DFT results

When CoPd (R-3m) (at 12 GPa) is calculated with PBEsol, the lattice constant a is 2.595 angstrom, the unit-cell parameter c is 12.47 angstrom, the ρ is 11.33 g/cm³, the mean NN distance is 2.562 angstrom, the shortest bond length from Pd to its first coordination sphere is 2.562 angstrom and the longest Pd–X distance (X = first-shell neighbor) is 2.595 angstrom. When Al$_4$Ba (I4/mmm, #139) is calculated with r2SCAN, the mean atomic volume is 24 Å³ per atom. We ran PET-OMat-S (machine-learned potential) on GaLa$_3$ (P4/mmm, #123) and found that its mean atomic volume is 32 Å³ per atom. When WLiNa$_2$O$_3$Br$_3$ (R3, #146) is calculated with DSH, the calculated E$_g$^dir is 5.074 eV. Measurements on Ag3AsO4 (P-43n) at ambient pressure find a volume of 14.31 Å³/atom (diffraction). We ran r2SCAN on trisilver arsenate (P$\bar{4}$3n, #218) (P = 2 GPa) and found that its mean atomic volume is 14 Å³ per atom. When CrRbTe$_2$O$_8$ (P$\bar{3}$, #147) is calculated with PBEsol+DMFT, the largest long-lived d-shell local moment in the paramagnetic state is 2.897 Bohr magnetons and the largest instantaneous d-electron local moment is 3.048 Bohr magnetons. When AlNiPdHf (F$\bar{4}$3m, #216) is calculated with PBEsol, the mean atomic volume is 15 Å³ per atom. When lithium hexafluorogermanate (P321, #150) is calculated with PET-MAD-S 1.6 (machine-learned potential), the formation energy from the elements is -3.0 eV/atom. We ran r2SCAN on SrPb2 (P21/m) and found that its mean atomic volume is 35 Å³ per atom. We ran LDA on Ga$_4$PBi$_3$ (P$\bar{4}$3m, #215) and found that its density of states within about 0.2 eV of the Fermi energy is 0.069 states/eV per atom. When Hf$_3$Al$_2$YC$_5$N (P1, #1) (in the YSc$_2$Hf$_3$C$_5$N lattice) is calculated with r2SCAN, the density of states within about 0.4 eV of the Fermi energy is 0.401 states/eV per atom. We ran PBEsol on Ga$_3$Ir$_3$NbTa$_2$ (Ama2, #40) and found that its mean atomic volume is 15 Å³ per atom. Measurements on unstrained Fe3Ge (Pm-3m) find an ordered moment of 2.2 μB (for Fe, magnetization and Mossbauer spectroscopy). We ran PBEsol on Fe$_3$Ge (Pm$\bar{3}$m, #221) (-1% uniaxial deformation along [001]) and found that its density of states within about 0.2 eV of the Fermi energy is 0.772 states/eV per atom, its average electron speed at the Fermi level is 2.373 10⁵ m/s, its near-E$_F$ spin polarization is -65.43 %, its max. atomic spin moment m$_s$ is 2.143 Bohr magnetons, its magneto-crystalline anisotropy energy per atom (positive values indicate an easy axis) is -0.021 meV atom⁻¹ and its MAE density (easy axis if positive) is -0.297 MJ/m³. When Sn$_2$Co$_4$Fe$_3$ (P$\bar{3}$m1, #164) (in the Fe$_3$Co$_4$Ge$_2$ lattice) is calculated with PBEsol, the density of states within about 0.2 eV of the Fermi energy is 0.967 states/eV per atom, the near-E$_F$ spin polarization is -58.26 % and the max. atomic spin moment m$_s$ is 2.693 Bohr magnetons. We ran PET-OMAD-S (machine-learned potential) on Mg$_2$AsP$_7$ (P1, #1) (-1% uniaxial deformation along [001]) and found that its E$_{strained}$ − E$_{unstrained}$ is 0.676 meV atom⁻¹ and its uniaxial stress (tension positive) is -1.054 GPa. When In4PSb3 (R3m) is calculated with r2SCAN, the mean atomic volume is 33 Å³ per atom. When Li3CuI4 (Amm2) is calculated with r2SCAN, the m$_h$* (harmonic average over directions) is 1.152 m_e. When Bi$_2$PbS$_4$ (R$\bar{3}$m, #166) (biaxially strained by -1% in the (0001) plane) is calculated with GW (G0W0 from r2SCAN), the calculated E$_g$^dir is 1.266 eV. We ran r2SCAN+D3(BJ) on ZrMo2O8 (C2/m) (-0.8% uniaxial strain along [001]) and found that its calculated E$_g$^dir is 3.460 eV. We ran optB88-vdW on C8H4As2 (P21/c) and found that its mean atomic volume is 15 Å³ per atom. When Mn3N2 (I4/mmm) is calculated with PBEsol (remark: not the ground state), the net magnetization is 1.3 μB/atom. We ran rVV10 on ZnMg$_7$ (P$\bar{6}$m2, #187) (-1% uniaxial deformation along [1$\bar{1}$00]) (remark: doubtful) and found that its density of states within about 0.2 eV of the Fermi energy is 0.345 states/eV per atom. We ran MACE-MPA-0+D3(BJ) (machine-learned potential) on AuH$_4$WNTe$_4$ (I$\bar{4}$, #82) and found that its lowest ω$_{opt}$(Γ) (< 0 if imaginary) is -169.4 cm-1. When Sr$_4$N$_2$FBr (R$\bar{3}$m, #166) is calculated with PET-MAD-S 1.6 (machine-learned potential), the formation energy from the elements is -1.8 eV/atom.